{"formula": "ordered Pd4Te0.5Se0.5", "sg": "C2", "case": "-1% (001) biaxial strain", "xc": "HSE03", "theoretical bandgap energy [eV]": 0.0}
{"formula": "D03 Fe3Si", "case": "antiferromagnetic order between adjacent (110) planes", "xc": "MS1", "density of electronic states g(E) within roughly 0.4 eV on either side of the Fermi level [states/eV per atom]": 0.791, "largest on-site spin moment [μ_B]": 2.146, "energy relative to the ferromagnetically initialized state [meV per Fe atom]": 40.11, "experiment": "Fe3Si (DO3 ordered, Fm-3m): ordered moment = 1.35 μB (for Fe, polarized neutron diffraction)"}
{"formula": "AuAg2Te2", "sg": "C2/m", "case": "+2.4% (010) biaxial strain", "xc": "DFT (PBEsol)", "remark": "doubtful", "maximum distance from Au to its first-shell neighbors [Å]": 2.925}
{"formula": "Hf3ScP2", "sg": "P-4m2", "xc": "PET-OMat-S (machine-learned potential)", "c44 [GPa]": 72.67, "ν (Hill average)": 0.276, "polycrystalline longitudinal sound velocity [km/s]": 4.781, "speed of sound (shear waves, polycrystal) [km/s]": 2.658, "θ_D from the mean sound velocity [K]": 337.8}
{"formula": "PdTa2O6", "sg": "P-421m", "xc": "r2SCAN meta-GGA", "E − E(P42/mnm ordering) [meV per atom]": 2.428}
{"formula": "CaGa2Te4", "sg": "P-42m", "xc": "HSE06 hybrid DFT", "theoretical direct band gap [eV]": 1.415, "median optical transition energy [eV]": 5.114}
{"formula": "Zr4Ti4CdAg3", "sg": "I4mm", "xc": "rVV10", "E_f [eV/atom]": -0.1}
{"formula": "Xe", "sg": "P63/mmc", "xc": "HSE06+D3", "theoretical bandgap energy [eV]": 7.4, "experiment": "Xe (solid, Fm-3m): band gap = 9.33 eV"}
{"formula": "Cs2LiLaI6", "sg": "Fm-3m", "xc": "PET-OMAD-S (machine-learned potential)", "E_f [eV/atom]": -1.5}
{"formula": "Ti6Ga2O", "sg": "Fm-3m", "xc": "SevenNet-0 (machine-learned potential)", "cell volume per atom [Å^3/atom]": 15}
{"formula": "Cr2OSBr2", "sg": "Pmmn", "case": "pressurized to 1 GPa", "xc": "rVV10", "net spin moment [Bohr magnetons per atom]": 1.0}
{"formula": "BaLa2SnO6", "sg": "R-3", "xc": "WC", "theoretical bandgap energy [eV]": 3.4}